Calculated properties

Calculations on a 2D slab of ordered W0.5Mo0.5S2 (biaxial in-plane strain ε = +1.5%) with LDA (VWN) yield a theoretical band gap E_g of 1.57 eV.
With PBE, we obtain for tetragonal CdSnSSe (space group P4/mmm) a cell parameter a of 4.120 angstrom, a c-axis lattice parameter of 5.692 angstrom, a mass density of 5.880 g/cm3, a mean NN distance of 2.846 angstrom, a minimum first-shell distance around Sn of 2.846 angstrom and a maximum distance from Sn to its first-shell neighbors of 2.914 angstrom.
With LDA, we obtain for monoclinic ordered PbS0.125Se0.375Te0.5 (space group C2/m) a theoretical band gap E_g of 0.37 eV.
Calculations on MnCo3PtNi3 (space group P-4m2) with MACE-MPA-0 (machine-learned potential) yield an E_f of -0.03 eV/atom.
With PET-OMat-S (machine-learned potential), we obtain for Ni2GeSi (space group P21) an E_f of -0.26 eV/atom.
With LDA, we obtain for monoclinic ordered Ge0.25Si0.75O2 (space group C2/m) a theoretical band gap E_g of 4.12 eV.
With PBE+U, we obtain for triclinic La5Os3CoO16 (lanthanum osmium cobalt oxide) (space group P-1) a cell parameter a of 5.691 angstrom, a b lattice parameter of 5.697 angstrom and a c-axis lattice parameter of 10.15 angstrom.
With PBE, we obtain for orthorhombic Tm2LaCo4Si4 (thulium lanthanum cobalt silicide) (space group Immm) a mean atomic volume of 16.7 A^3/atom.
With PET-OMat-S (machine-learned potential), we obtain for orthorhombic Ru3NiRh2Al6 intermetallic (space group Cmmm) a G_VRH of 101.0 GPa, an aggregate Young's modulus Y (VRH) of 256.2 GPa, a Poisson's ratio (Hill) of 0.268, a longitudinal sound speed in the polycrystalline material of 6.491 km s⁻¹, a polycrystalline transverse sound velocity of 3.653 km s⁻¹ and an elastic Debye temperature θ_D of 510.2 K.
With r²SCAN+D3(BJ), we obtain for AgAlSSe (space group R3m) (-3% biaxial strain in the (0001) plane) an energy relative to the unstrained structure of 9.581 meV per atom and a mean in-plane stress σ_∥ (positive = tensile) of -2.273 GPa.
With revTPSS, we obtain for MoO2Se (space group P4/mmm) (remark: doubtful) a DOS within ~0.2 eV of E_F of 0.173 states/eV per atom and an average Fermi velocity of 4.798 10⁵ m/s.
Calculations on monoclinic SnSi5C6 (space group Cm) (-1.2% biaxial strain parallel to (001)) with MACE-MPA-0 (machine-learned potential) yield an energy relative to the unstrained structure of 4.083 meV per atom and a mean in-plane stress σ_∥ (positive = tensile) of -4.828 GPa.
With r²SCAN+D3(BJ)+SOC, we obtain for AgBr (space group F-43m) an elastic Debye temperature θ_D of 56.21 K. Experiment gives AgBr (phase not stated) a Debye temperature of 144 K (100 to 300 K, calorimetric, chosen to fit specific heat at 100-300 K).
With PBE, we obtain for rhombohedral ordered PbZr0.5Ti0.5O3 (space group R3m) an E_f of -2.36 eV/atom.
Calculations on trigonal Ga2NP (space group P3m1) with PBE yield a mean atomic volume of 16.1 A^3/atom.
Calculations on cubic Li6CuCl8 (lithium copper chloride) (space group Fm-3m) with MACE-MPA-0 (machine-learned potential) yield a mean atomic volume of 18.4 A^3/atom.
With PBEsol, we obtain for LiO (space group P-62m) a lowest optical phonon frequency at Γ (imaginary shown as negative) of 109.9 cm⁻¹, an average high-frequency dielectric constant of 2.916, a static refractive index n(0) averaged over directions of 1.708 and a birefringence (n_e − n_o) of 0.300.
Calculations on trigonal RuMo2Si6 (ruthenium molybdenum silicide) (space group P-3m1) with LDA yield a DOS within ~0.2 eV of E_F of 0.547 states/eV per atom.
Calculations on trigonal ordered GaSe0.875S0.125 (space group P3m1) with PBE+D3 yield a directional harmonic mean hole mass ⟨1/m_h*⟩⁻¹ of 0.237 mₑ.
Calculations on rock-salt CdS with PBE+D3 yield a total energy per atom referenced to the wurtzite (B4) structure of 82.15 meV per atom.
Calculations on rhombohedral LaNdH6 (lanthanum neodymium hydride) (space group R-3m) (uniaxial [11-20] strain of -2%) with PBE yield a mean atomic volume of 10.1 A^3/atom.
Calculations on Hg2ZnTe3 (space group C2) with PBE+D3 yield an average electron effective mass of 0.24 mₑ.
With rev-vdW-DF2, we obtain for NaGaSeTe (space group R3m) (on the lattice of InGaSeTe) a DOS within ~0.2 eV of E_F of 0.970 states/eV per atom and an average Fermi velocity of 2.754 10⁵ m/s.
Calculations on SiO2 (space group I4/mmm) (at 12 GPa) with SevenNet-0 (machine-learned potential) yield a mean atomic volume of 16.4 A^3/atom. In experiments on SiO2 (P3221) at ambient pressure, the volume is 12.56 Å³/atom (298 K, diffraction).